Simulation summary

With optB88-vdW, we obtain for rock-salt zirconium nitride (Fm$\bar{3}$m) a density of states within about 0.2 eV of the Fermi level of 0.344 states/eV per atom, a mean Fermi velocity of 9.916 10⁵ m/s, a shear modulus (Hill average) of 149.4 GPa, a Young's modulus (Hill average) of 375.0 GPa, an elastic constant C11 of 544.9 GPa and an elastic constant C12 of 110.1 GPa. Measurements on it find a shear modulus of 157 GPa (cubic rocksalt), a Young's modulus of 392 GPa (polycrystal, sound velocity), a C11 of 471 GPa (295 K, neutron scattering) and a C12 of 88 GPa (rock salt).
With PBEsol+D3(BJ), we obtain for Cu$_{4}$S$_{3}$Se (P3m1) a density of states within about 0.2 eV of the Fermi level of 0.834 states/eV per atom.